Task: estimate the DFT-PBE result for LuNiSi₃ (lutetium nickel silicide) [Cmmm, No. 65].
Answer: lattice constant a 3.900 Å, lattice constant b 20.892 Å and lattice constant c 3.901 Å

Q: What does vdW-DF3-opt2 give for the La-V-Al compound LaV₂Al₂₀ [Fd3̄m, No. 227]?
A: The lattice constant a is 14.543 Å.
In experiments on it, a = 14.622 Å (diffraction).